formula & symmetry & system & theory & remark & result & measured \\
\hline
C26H26Br2N2Se3 & P-1 & - & HISS & - & computed lowest direct band-gap energy E$_{dir}$ 1.526 eV & - \\
trigonal Pb$_{3}$SrTa$_{2}$S$_{9}$ (lead strontium tantalum sulfide) & P$\bar{3}$m1 & - & HSE06 hybrid DFT & - & computed lowest direct band-gap energy E$_{dir}$ 1.427 eV & - \\
orthorhombic CH$_{4}$N$_{2}$Te & Pnma & - & PBE0 & - & computed lowest direct band-gap energy E$_{dir}$ 4.393 eV & - \\
tetragonal Cu1 Ga2 P1 S2 & I$\bar{4}$m2 & - & r2SCANh & - & computed lowest direct band-gap energy E$_{dir}$ 1.467 eV & - \\
monoclinic Cl2 O1 S1 & P2$_{1}$/c & at 1 GPa & rev-vdW-DF2 & - & computed lowest direct band-gap energy E$_{dir}$ 3.369 eV & - \\
orthorhombic Ag2 F5 O1 P1 & Imm2 & on the lattice of Ag2AsOF5 & DFT (PBEsol) & - & computed lowest direct band-gap energy E$_{dir}$ 1.855 eV & - \\
tetragonal BaSrTi$_{2}$O$_{6}$ (barium strontium titanium oxide) & P4/mmm & - & PBE0 & - & computed lowest direct band-gap energy E$_{dir}$ 4.134 eV & BaSrTi2O6 (alloy, Pm-3m): smallest direct gap = 3.96 eV (film, optical transmittance) \\
Na4SrAs2 & R-3m & - & DD-r2SCANH & - & computed lowest direct band-gap energy E$_{dir}$ 1.403 eV & - \\
Ba3SrGe2O8 & Amm2 & +3% shear strain between [100] and [010] & HSE06 hybrid DFT & - & computed lowest direct band-gap energy E$_{dir}$ 4.421 eV; E(ε) − E(0) 2.277 meV per atom; shear stress σ$_{s}$ 1.701 GPa & - \\
hexagonal TlYbSe$_{2}$ (thallium ytterbium selenide) & P6$_{3}$/mmc & - & HSE06 hybrid DFT & 4f levels left out & computed lowest direct band-gap energy E$_{dir}$ 2.770 eV & - \\
C36H30Se6 & P-1 & - & rVV10 & - & computed lowest direct band-gap energy E$_{dir}$ 1.135 eV & - \\
trigonal Cd3 Pb1 Se1 Te3 & P3m1 & - & MVS & - & computed lowest direct band-gap energy E$_{dir}$ 1.653 eV & - \\
Xe & P63/mmc & - & DD-r2SCANH & - & computed lowest direct band-gap energy E$_{dir}$ 10.01 eV & Xe (solid, Fm-3m): band gap = 9.28 eV (exciton absorption spectrum) \\
Ga4 S2 Se1 Te1 & - & sheet, -0.75% uniaxial strain along a shortest lattice vector & HSE06+D3(BJ) & - & computed lowest direct band-gap energy E$_{dir}$ 2.387 eV & - \\
rhombohedral AuGaSe$_{2}$ (gold gallium selenide) & R$\bar{3}$m & - & HSE06 hybrid DFT & - & computed lowest direct band-gap energy E$_{dir}$ 1.153 eV & - \\
cubic Fr$_{2}$NiF$_{6}$ (francium nickel fluoride) & Fm$\bar{3}$m & +1.5% biaxial strain in the (001) plane, other dimensions held & HSE06 hybrid DFT & - & computed lowest direct band-gap energy E$_{dir}$ 4.592 eV & - \\
monoclinic As1 Bi1 Ir2 S2 & P2$_{1}$ & - & DD-RSH-CAM & - & computed lowest direct band-gap energy E$_{dir}$ 1.815 eV & - \\
rhombohedral Cd2 S2 Te3 Zn3 & R3m & +1% biaxial strain in the (0001) plane & HSE06 hybrid DFT & - & computed lowest direct band-gap energy E$_{dir}$ 1.045 eV; E(ε) − E(0) 1.312 meV per atom; average in-plane normal stress (+ tensile, − compressive) 0.900 GPa & - \\
monoclinic BaLaAgSe$_{3}$ (barium lanthanum silver selenide) & P2$_{1}$/m & - & PBE0 & - & computed lowest direct band-gap energy E$_{dir}$ 2.648 eV; median optical transition energy E$_{med}$ 6.829 eV & - \\
orthorhombic Ba1 Cu2 Se4 Si1 & I222 & -0.8% uniaxial strain along [100] & HSE06 hybrid DFT & - & computed lowest direct band-gap energy E$_{dir}$ 1.760 eV; E(ε) − E(0) 0.391 meV per atom; uniaxial stress σ (positive in tension) -0.544 GPa & unstrained Ba1 Cu2 Se4 Si1 (P3221): band gap = 2.62 eV (powder) \\
C8H8BrNO2 & P21 & - & DD-r2SCANH & - & computed lowest direct band-gap energy E$_{dir}$ 5.120 eV & - \\
hexagonal TiMoS$_{4}$ (titanium molybdenum sulfide) & P$\bar{6}$m2 & -1% biaxial strain in the (0001) plane & GFN1-xTB (tight binding) & doubtful: it relaxed to a cell whose proportions differ from the given one's by over 8% & computed lowest direct band-gap energy E$_{dir}$ 0.521 eV & - \\
rhombohedral Ge2 P2 Sr1 & R$\bar{3}$m & +1.5% uniaxial strain along [0001], other dimensions held & rev-vdW-DF2 & doubtful: the gap is so narrow that the bands may be crossed or inverted & computed lowest direct band-gap energy E$_{dir}$ 0.033 eV & - \\
orthorhombic SrS$_{2}$ (strontium sulfide) & Pnma & - & HSE06 hybrid DFT & - & computed lowest direct band-gap energy E$_{dir}$ 3.026 eV & - \\
hexagonal H1 I2 Lu1 & P6$_{3}$/mmc & -0.8% uniaxial strain along [11-20] & r2SCAN+D3(BJ) & - & computed lowest direct band-gap energy E$_{dir}$ 3.532 eV & - \\
orthorhombic C$_{4}$H$_{6}$N$_{2}$S$_{2}$Sn & Pmmn & at 3 GPa & rVV10 & - & computed lowest direct band-gap energy E$_{dir}$ 3.442 eV & - \\
LiTlTiF6 & P312 & +1.5% biaxial strain in the (0001) plane & HSE06 hybrid DFT & - & computed lowest direct band-gap energy E$_{dir}$ 5.185 eV; E(ε) − E(0) 0.607 meV per atom; average in-plane normal stress (+ tensile, − compressive) 0.808 GPa & - \\
C4OS5 & Pc & at 4 GPa & HSE12s & - & computed lowest direct band-gap energy E$_{dir}$ 2.096 eV; hole effective mass m$_{h}$* harmonically averaged over directions 1.243 mₑ & - \\
rhombohedral HfSe$_{2}$ (hafnium selenide) & R$\bar{3}$m & - & HSE06+D3(BJ) & - & computed lowest direct band-gap energy E$_{dir}$ 2.215 eV & HfSe2 (1T, P-3m1): smallest direct gap = 2.02 eV (reflectivity) \\
triclinic C$_{34}$H$_{42}$N$_{6}$NiS$_{4}$ & P$\bar{1}$ & at 3 GPa & DD-r2SCANH & - & computed lowest direct band-gap energy E$_{dir}$ 2.120 eV & - \\
orthorhombic Os1 P1 Sb1 & Pmn2$_{1}$ & - & DFT (PBEsol) & - & computed lowest direct band-gap energy E$_{dir}$ 0.975 eV & - \\
hexagonal La$_{3}$CuPbS$_{7}$ (lanthanum copper lead sulfide) & P6$_{3}$ & - & HSE06 hybrid DFT & - & computed lowest direct band-gap energy E$_{dir}$ 1.847 eV & - \\